First-principles data

1. Ag5LiY4La2 (space group I4/mmm, tetragonal): BEEF-vdW volume per atom 25.9 Å³ per atom
2. Ca2LaIr (space group Pnma): r²SCAN+SOC volume per atom 30.7 Å³ per atom
3. Eu3BaH4Cl4 (space group I4mm, tetragonal): PET-OMat-S (machine-learned potential) volume per atom 20.2 Å³ per atom
4. Pd2VTa (space group P4mm, tetragonal): PET-OMat-S (machine-learned potential) volume per atom 15.5 Å³ per atom
5. La4SbS3 (space group Pmmm, orthorhombic): PBEsol volume per atom 26.8 Å³ per atom
6. Sc2S3 (space group C2/c, monoclinic): SevenNet-0 (machine-learned potential) volume per atom 21.4 Å³ per atom
7. PtNb2 (space group C2/m, monoclinic): r²SCAN volume per atom 16.9 Å³ per atom
8. PtPd3Nb6Ta6 (space group R3, rhombohedral): PBEsol volume per atom 16.9 Å³ per atom
9. MoZr2Si6 (space group C222, orthorhombic): PET-OMat-S (machine-learned potential) volume per atom 15.5 Å³ per atom
10. Zn2AgPd6 (space group Fmmm, orthorhombic): r²SCAN volume per atom 14.8 Å³ per atom
11. fergusonite NbTbO4: MACE-MPA-0 (machine-learned potential) volume per atom 12.9 Å³ per atom [expt.: volume 12.99 Å³/atom (296 K, diffraction)]
12. Sn5In (space group Cmmm, orthorhombic): PBEsol (remark: doubtful: it relaxed to a cell whose proportions differ from the given one's by over 8%) volume per atom 26.3 Å³ per atom
13. CdCa3O2S2 (space group Pmm2, orthorhombic): r²SCAN volume per atom 18.7 Å³ per atom
14. PbMg2S3 (space group P-3m1, trigonal): r²SCAN volume per atom 20.5 Å³ per atom
15. HfTiIrAl8 (space group I4/mmm): r²SCAN volume per atom 16.4 Å³ per atom
16. VTi3O8 (space group Immm, orthorhombic): PBEsol volume per atom 10.2 Å³ per atom